Q: What does DFT-PBE give for LiMn2N2F2 (space group Cm) (+0.5% biaxial strain in the (001) plane) (remark: not the ground state)?
A: The longest N–X distance (X = first-shell neighbor) is 2.121 angstrom and the ε⊥ (normal to the (001) plane) is -0.330 %.

Task: estimate the DFT-PBEsol result for Sr2LaTaO6 (space group P4/mmm).
Answer: mean atomic volume 15.9 Å3/atom

Task: estimate the DFT-PBE result for cubic CsPbCl3 (space group Pm-3m).
Answer: G_VRH 9.34 GPa, isotropic Young's modulus in the Voigt–Reuss–Hill (VRH) scheme 24.53 GPa, C11 49.62 GPa, C12 8.10 GPa and C44 5.10 GPa
In the lab, CsPbCl3 (Pm-3m) shows a shear modulus of 5.67 GPa (cubic perovskite, 323 K, Hill average of single-crystal constants, pulse ultrasonic elastic constants) and a C44 of 5.04 GPa (by ultrasound).

Task: estimate the HSEsol result for WMo3S3Se5 (space group P3m1) (-3.6% biaxial strain in the (0001) plane).
Answer: calculated smallest direct gap 1.919 eV

Q: What does DFT-PBE give for tetragonal MoO2 (+2.4% uniaxial strain along [001]) (remark: doubtful)?
A: The near-Fermi-level density of states (DOS, window half-width ≈ 0.2 eV) is 0.248 states/eV per atom and the spin polarization P close to the Fermi level is 78.85 %.

Q: What does MACE-MPA-0 (machine-learned potential) give for Pb2SeTe (space group R-3m)?
A: The mean atomic volume is 32.8 Å3/atom.

Task: estimate the BLYP result for ScTaPd2Ge2 (space group R3m).
Answer: mean atomic volume 19.6 Å3/atom

Task: estimate the DFT (r2SCAN) result for In3Al3AsSb5 (space group Pmm2) (-1% biaxial strain in the (001) plane).
Answer: mean atomic volume 30.7 Å3/atom

Q: What does DFT-PBEsol give for YYbAl2O6 (space group P-3m1) (+1.2% shear strain between [1-100] and [0001])?
A: The average nearest-neighbor distance ⟨dNN⟩ is 1.925 angstrom, the minimum first-shell distance around Y is 2.228 angstrom and the longest Y–X distance (X = first-shell neighbor) is 2.239 angstrom.

Task: estimate the DFT (r2SCAN) result for a freestanding sheet of In2SeS (-1.2% biaxial strain in its plane).
Answer: calculated smallest direct gap 2.358 eV

Task: estimate the PET-MAD-S 1.6 (machine-learned potential) result for RbCuTiN2 (space group P-4m2).
Answer: mean atomic volume 16.8 Å3/atom

Q: What does DFT-PBEsol give for SnGeSi6O16 (space group C2) (-2% biaxial strain in the (010) plane)?
A: The energy relative to the unstrained structure is 1.978 meV per atom and the mean in-plane stress σ∥ (positive = tensile) is -0.846 GPa.

Task: estimate the DFT-PBE result for Zr3MoSe4Te4 (space group P3m1).
Answer: near-Fermi-level density of states (DOS, window half-width ≈ 0.4 eV) 0.476 states/eV per atom

Q: What does MACE-MPA-0+D3(BJ) (machine-learned potential) give for Mg2GaAl3O8 (space group Cm) (+2.4% uniaxial strain along [010])?
A: The energy relative to the unstrained structure is 2.306 meV per atom and the uniaxial stress σ (positive in tension) is 3.007 GPa.

Q: What does DFT-PBEsol give for Cd2SSe (space group P3m1) (+2.25% biaxial strain in the (11-20) plane)?
A: The electron effective mass m* is 0.07 m_0.

Q: What does DFT-PBEsol give for RuCo2PtAl4 (space group Cmmm)?
A: The mean atomic volume is 12.5 Å3/atom.